Q: What does DFT (r2SCAN) give for Ag<sub>2</sub>Cs<sub>2</sub>Se<sub>4</sub>Zr (#21) (C222 ordering, 50% unlike pairs)?
A: The lattice parameter a is 6.026 Å, the unit-cell parameter b is 14.93 Å, the c is 6.273 Å, the ρ<sub>calc</sub> is 5.229 g/cm3 and the nearest-neighbor distance averaged over all atoms is 2.847 Å.

Q: What does M06-2X give for elemental nitrogen (#63) (pressurized to 3 GPa)?
A: The calculated bandgap energy is 12.21 eV.
When N2 (Pa-3) is measured, the optical gap is 8.5 eV (film, 6 K, VUV absorption).

Q: What does DFT (r2SCAN) give for Ta5C3P2 (R-3m)?
A: The formation energy from the elements is -0.81 eV per atom.

Task: estimate the SevenNet-l3i5 (machine-learned potential) result for Al<sub>4</sub>Mo<sub>3</sub> (#139) (constrained to the Fe<sub>3</sub>Al<sub>4</sub> lattice).
Answer: VRH shear modulus G 68.79 GPa, Hill-averaged Young's modulus 193.7 GPa, elastic stiffness coefficient c<sub>11</sub> 363.5 GPa, elastic stiffness coefficient c<sub>12</sub> 341.4 GPa, elastic stiffness coefficient c<sub>13</sub> 316.8 GPa and elastic stiffness coefficient c<sub>33</sub> 532.1 GPa

Task: estimate the DFT (r2SCAN) result for ZrNbMo2Cr4C4 (I4mm) (at 5 GPa).
Answer: average DOS within approximately ±0.4 eV of the Fermi level 0.590 states/eV per atom

Task: estimate the WC result for AlIn<sub>4</sub>Sb<sub>5</sub> (#8) (remark: doubtful: it includes the strain energy of another functional's geometry).
Answer: formation energy from the elements -0.09 eV per atom

Task: estimate the DFT (PBEsol) result for CdMg<sub>4</sub>O<sub>6</sub>Zn (#5) (uniaxial [010] strain of -1%).
Answer: effective mass of electrons 0.28 m_0

Task: estimate the DFT (PBEsol) result for Mo<sub>5</sub>NbTi (#42).
Answer: volume 15.7 Å3/atom